Simulation summary

Crystal; Space group; Case; Functional; Remark; Result; measured
Sc2GaP; Cmcm; -; r2SCAN+D3(BJ); -; volume per atom 19.1 Å³/atom; -
Sc2PN; P4/mmm, No. 123; pressurized to 3 GPa; PET-OMat-S (machine-learned potential); -; lowest zone-centre optic mode frequency (negative when imaginary) -214.9 cm^-1; -
Ba4PBiO; I4mm, No. 107; -; PBEsol; -; lowest zone-centre optic mode frequency (negative when imaginary) 26.93 cm^-1; -
Sc3RuAg2; P4/mmm, No. 123; under uniaxial strain of -1% in the [001] direction; PET-OMat-S (machine-learned potential); -; lowest zone-centre optic mode frequency (negative when imaginary) 74.33 cm^-1; -
HfZr2PtS8; C2/m, No. 12; -; PBEsol; doubtful: the gap is so narrow that the bands may be inverted; hole effective mass (harmonic mean over directions) 0.528 m_e; -
AlIn6GaN8; P3m1, No. 156; -; HSE06; -; calculated band gap Eg 1.09 eV; -
InAu2ZnGa; P3m1, No. 156; -; BEEF-vdW; -; volume per atom 22.1 Å³/atom; -
Nb6Cu3Ag; Amm2, No. 38; -; HSE06; -; calculated band gap Eg 0.00 eV; -
Cs2KCuF6; Fm-3m, No. 225; -; HSEsol; -; total magnetic moment per atom 0.20 μ_B/atom; -
KLiO; P4/nmm, No. 129; -; revPBE0; -; calculated direct gap Eg,dir 5.435 eV; -
HfTe2; P6_3mc, No. 186; -; rev-vdW-DF2; -; volume per atom 31.4 Å³/atom; -
HfPtNiSi2; I-4m2; -; vdW-DF-C09; -; density of electronic states g(E) within roughly 0.2 eV on either side of the Fermi level 0.632 states/eV per atom; -
cubic Nb3Sn; -; ε = +1.6% along [001], all other strain components zero; r2SCAN+D3(BJ)-ATM; -; "density of electronic states g(E) within roughly 0.2 eV on either side of the Fermi level 1.282 states/eV per atom; strain energy per atom 2.260 meV atom⁻¹; σ_uniaxial (tensile > 0) 3.104 GPa"; -
Ca2InIO6; R3, No. 146; -; LAK; doubtful: it includes the strain energy of another functional's geometry; heat of formation -1.83 eV/atom; -
IBrCl2; P-1, No. 2; -; MACE-MPA-0+D3(BJ) (machine-learned potential); doubtful: it relaxed to a cell whose proportions differ from the given one's by over 8%; lowest zone-centre optic mode frequency (negative when imaginary) 37.50 cm^-1; -
Ba6ZrSe5S3; Fmm2, No. 42; -; MACE-MPA-0 (machine-learned potential); -; volume per atom 36.2 Å³/atom; -
Pb2MgSSe2; Imm2, No. 44; -; TM; -; volume per atom 25.1 Å³/atom; -
CaPdAg4; F-43m, No. 216; -; HISS; -; calculated band gap Eg 0.00 eV; -
In3GaTe2SeS; Cm, No. 8; -; rVV10; -; B0 24 GPa; -
In7N3As3Sb; Imm2; -1.6% uniaxial strain along [001]; HSE06; -; "density of electronic states g(E) within roughly 0.4 eV on either side of the Fermi level 0.081 states/eV per atom; strain energy per atom 0.819 meV atom⁻¹; σ_uniaxial (tensile > 0) -0.498 GPa"; -
CuAu7Ag2; C2, No. 5; -; r2SCAN; -; "density of electronic states g(E) within roughly 0.4 eV on either side of the Fermi level 0.252 states/eV per atom; maximum phonon frequency at Γ (simulation cell) 166.0 cm^-1; enthalpy of mixing ΔH_mix from the Immm end members Au4Ag and Cu4Ag -7.021 meV atom⁻¹"; -
KTlGe2Br6; R3, No. 146; -; HSE06; -; "theoretical density 3.655 g/cm³; nearest-neighbor distance averaged over all atoms 2.696 Å; lattice constant a 8.068 Å; c 20.99 Å; average Ge-site bond length (6 nearest neighbors) 3.021 Å"; -
Cu6SiO8; F-43m, No. 216; -; r2SCAN; -; maximum atom-resolved spin moment 0.595 μ_B; -
CeCuOS; P4/nmm, No. 129; -; PBEsol+SOC; -; total magnetic moment per atom 0.23 μ_B/atom; -
α-PbO2; Pbcn, No. 60; under uniaxial strain of -0.5% in the [100] direction; LDA; -; volume per atom 13.3 Å³/atom; unstrained PbO2 (Pbcn): volume = 13.49 Å³/atom (diffraction)
La2RuGe; Amm2; -; r2SCAN; -; "e-ph coupling constant 0.494; conduction-electron mean free path at room temperature 3.812 nm"; -
Ti2MoPd; P4/mmm, No. 123; -; HISS; -; volume per atom 15.5 Å³/atom; -
Pb3SO4I2; Amm2, No. 38; -; HSE06; -; calculated direct gap Eg,dir 2.119 eV; -
Cs2MgSnTe4; I-42m, No. 121; -; GW (G0W0@HSE06); -; calculated direct gap Eg,dir 2.954 eV; -
Cu4Sb; I4/m, No. 87; -; r2SCAN; without LO-TO splitting; highest optical phonon frequency at Γ 187 cm^-1; -
In2Al2AsBi3; P3m1, No. 156; -; r2SCAN; -; heat of formation -0.10 eV/atom; -
GaB3Sb2As2; Cm, No. 8; -; PET-OMAD-S (machine-learned potential); -; volume per atom 17.7 Å³/atom; -